Simulation summary

Compound & Space group & System & experiment & Theory & Remark & Result \\
\hline
Cs2SrCaBr6 & Fm-3m & - & - & DFT-LDA & doubtful: it includes the strain energy of another functional's geometry & energy of formation -2.25 eV/atom \\
InGaP₂ & No. 156 & - & Ga0.5In0.5P (alloy, F-43m): band gap = 1.9 eV (298 K, direct, random alloy (disordered Ga/In)) & OFR2 & - & computed smallest direct gap 0.782 eV \\
Rb₂SrMgSb₂ & No. 115 & on the lattice of Rb2CaMgSb2 & - & hybrid DFT (HSE06) & - & computed smallest direct gap 1.850 eV \\
VWNbRu & No. 216 & - & - & DFT (PBEsol) & - & bulk modulus 261 GPa \\
clausthalite (lead selenide) & - & +4.5% shear strain between [110] and [001] & - & DFT-LDA & - & lowest optical phonon at the zone centre (negative if imaginary) 58.42 cm⁻¹ \\
manganese distannide (MnSn₂) & No. 123 & - & MnSn2 (tetragonal, I4/mcm): ordered moment = 2.3 μB (for Mn, neutron diffraction) & hybrid DFT (HSE06) & not the ground state & density of states within about 0.2 eV of the Fermi level 0.471 states/eV per atom; spin polarisation near the Fermi level -9.10 %; largest spin moment on one atom 4.347 μB \\
Ta₃Mg & No. 123 & - & - & hybrid DFT (HSE06) & without LO-TO splitting & top optical phonon 279 cm-1 \\
CsRbSbF₅ & No. 38 & -1.6% biaxial strain in the (100) plane & - & optB88-vdW & - & volume 20.0 Å³/atom \\
ZnSiSe₃ & No. 148 & - & - & DFT (r2SCAN) & without LO-TO splitting & top optical phonon 412 cm-1 \\
Ni₂AgCuIn₂ & No. 156 & -3% biaxial strain in the (11-20) plane, other dimensions held & - & DFT (r2SCAN) & - & mean distance to the nearest neighbour 2.554 Å; shortest distance from Cu to its first shell of neighbours 2.523 Å; longest distance from Cu to its first shell of neighbours 3.157 Å \\
TiAuZnGa & No. 47 & - & - & PBEsol+DMFT & - & largest lasting moment of a d shell in the paramagnet 0.236 μB; largest instantaneous moment of a d shell 1.700 μB; mass enhancement of the quasiparticles 1.200 \\
Ca2CdTe2S & Immm & - & - & r2SCAN+D4 & - & mean electronic relative permittivity 6.694; long-wavelength refractive index (mean over directions) 2.587 \\
A15 Nb₃Si & No. 223 & +0.5% uniaxial strain along [110] & unstrained Nb3Si (hexagonal): density = 7.8 g/cm³ & DFT (r2SCAN) & - & density 7.675 g/cm³; mean distance to the nearest neighbour 2.624 Å; shortest distance from Si to its first shell of neighbours 2.849 Å; longest distance from Si to its first shell of neighbours 2.859 Å; mean transverse strain -0.161 % \\
Ga₃BNP₃ & No. 38 & - & - & DFT (r2SCAN) & - & bulk modulus 120 GPa \\
MgTaCu2 & Pmmm & - & - & DFT (r2SCAN) & - & bulk modulus 118 GPa \\
BaAgSn & No. 129 & - & - & hybrid DFT (HSE06) & - & volume 32.0 Å³/atom \\
MgCdSi₂P₄ & No. 82 & - & - & DFT (r2SCAN) & - & mean electron mass 0.40 m_e \\
B2 MnPd & No. 221 & +1.2% biaxial strain in the (001) plane & - & SCAN & not the ground state & net moment 2.26 μB/atom \\
Ba₄SbAs & No. 123 & - & - & AM05 & - & volume 40.4 Å³/atom \\
Sn₃GeSi & No. 160 & - & - & BLYP & doubtful: it includes the strain energy of another functional's geometry & energy of formation 0.15 eV/atom \\
LiAgCdSiSe3Te & P1 & - & - & optB86b-vdW & - & volume 26.2 Å³/atom \\
TaCoCuAl & No. 25 & - & - & DFT (PBEsol) & without LO-TO splitting & top optical phonon 352 cm-1 \\
GaAl₃N₄ & No. 12 & - & - & MS2 & - & volume 8.5 Å³/atom \\
SnGe2SiO8 & P-4 & - & - & MACE-MPA-0 (machine-learned potential) & - & shear modulus (Hill average) 14.62 GPa; Young's modulus (Hill average) 37.30 GPa; elastic constant C11 60.62 GPa; elastic constant C12 -7.85 GPa; elastic constant C13 23.52 GPa; elastic constant C33 62.97 GPa \\
Ir₂ZnSi & No. 123 & - & - & SevenNet-0 (machine-learned potential) & - & energy of formation -0.51 eV/atom \\
Sc₂SiGeO₇ & No. 8 & -0.75% biaxial strain in the (001) plane & - & DFT-LDA & - & computed smallest direct gap 4.553 eV \\
Hf₂CuNi & No. 38 & - & - & DFT (r2SCAN) & - & density of states within about 0.2 eV of the Fermi level 0.894 states/eV per atom; mean Fermi velocity 2.394 10⁵ m/s; Drude plasma energy (mean over directions) 2.841 eV; resistivity times mean free path, ρλ (mean over directions) 17.20 10⁻¹⁶ Ω m² \\
Cs2SrF4 & I4/mmm & -1% biaxial strain in the (001) plane & - & hybrid DFT (HSE06) & - & volume 24.0 Å³/atom \\
CuAl2-type AgIn₂ & - & - & volume = 22.17 Å³/atom (diffraction) & optB88-vdW & - & volume 23.3 Å³/atom \\
YVSe₄ & No. 141 & - & - & vdW-DF-cx & doubtful: it includes the strain energy of another functional's geometry & energy of formation -0.97 eV/atom \\
RuCuAl6 & Fm-3m & - & - & DFT (r2SCAN) & - & electron-phonon coupling constant λ 0.357; electrons' mean free path at 300 K 8.356 nm \\
Ta₃Te₄ & No. 176 & - & - & hybrid DFT (HSE06) & - & computed band gap 0.00 eV \\